Calculated properties

With r2SCAN+U, we obtain for MoNaO8P2 (space group P212121) a bulk modulus K of 34 GPa.
Calculations on Ni4SmSn2 (space group I4/mcm) with DFT-r2SCAN yield a bulk modulus K of 136 GPa.
With DFT-r2SCAN, we obtain for Ta6Ni16Ge7 (space group Fm-3m) a bulk modulus K of 228 GPa.
With r2SCAN+rVV10, we obtain for AsLa5S5 (space group C2/m) a bulk modulus K of 67 GPa.
With DFT-r2SCAN, we obtain for Mg4InSn (space group P4/mmm) a bulk modulus K of 42 GPa.
With DFT-r2SCAN, we obtain for Hf3Ni7 (space group P-1) a bulk modulus K of 189 GPa.
Calculations on WMoSe2S2 (space group P3m1) with r2SCAN+rVV10 yield a bulk modulus K of 55 GPa.
Calculations on Al6O12SSr4 (space group I-43m) with DFT-r2SCAN yield a bulk modulus K of 89 GPa.
With DFT-r2SCAN, we obtain for La6RhGe2 (space group P-62m) a bulk modulus K of 54 GPa.
Calculations on NaSn(C2O4)F·H2O (space group P-1) with r2SCAN+rVV10 yield a bulk modulus K of 23 GPa.
With DFT-r2SCAN, we obtain for Ga2NV6 (space group I4/mmm) a bulk modulus K of 176 GPa.
Calculations on MgRhScZn (space group F-43m) with DFT-r2SCAN yield a bulk modulus K of 103 GPa.
Calculations on pyrite-type NiSe2 (space group Pa-3) with DFT-r2SCAN yield a bulk modulus K of 77 GPa.
In experiments on MgSO4 (Cmcm), the bulk modulus is 64.11 GPa (neutron powder diffraction to 6.4 GPa at room temperature). Calculations on MgSO4 (space group Pnma) with DFT-r2SCAN yield a bulk modulus K of 77 GPa.
With DFT-r2SCAN, we obtain for SrHgO2 (space group R-3m) a bulk modulus K of 63 GPa.
With r2SCAN+rVV10, we obtain for rocksalt scandium monobismuthide (space group Fm-3m) a bulk modulus K of 66 GPa.